Simulation summary

Compound	Symmetry	Case	Method	Result	experiment
TiPdSi₂	P2₁/m	-	PET-MAD-S 1.6 (machine-learned potential)	shear modulus (Hill average) 31.89 GPa; Young's modulus (Hill average) 88.10 GPa; Poisson's ratio (Hill average) 0.382; longitudinal speed of sound in a polycrystal 5.334 km/s; transverse speed of sound in a polycrystal 2.334 km/s; elastic Debye temperature 318.7 K	-
NbTe4	P4/mcc	-	DFT-PBEsol	volume 28.6 Å³ per atom	volume 27.67 Å³/atom (diffraction)
In₅N₂P₃ (112̄0) surface	R3m	film 3.9 angstroms in thickness	DFT-PBEsol	electron affinity 3.90 eV	-
RbF	-	(001) film, about 11 Å thick, with K for the outermost Rb	DFT-HSE06	calculated smallest direct gap 6.814 eV	-
RuCoSi₂ (100) surface	P2₁	film 9.1 angstroms in thickness	DFT-PBEsol	work function 4.48 eV	-
Sn2Si3CGe4	Imm2	-	DFT-PBE	lattice constant a 3.909 Å; lattice constant b 3.973 Å; lattice constant c 28.34 Å	-
SnGeSi₂O₈	Pm	-	DFT-r2SCAN	formation energy -2.30 eV per atom	-
LuThAl₆	P6̄m2	V_Al× (12-fold site), 24-atom supercell, referenced to the pure elements	DFT-r2SCAN	formation energy 1.72 eV	-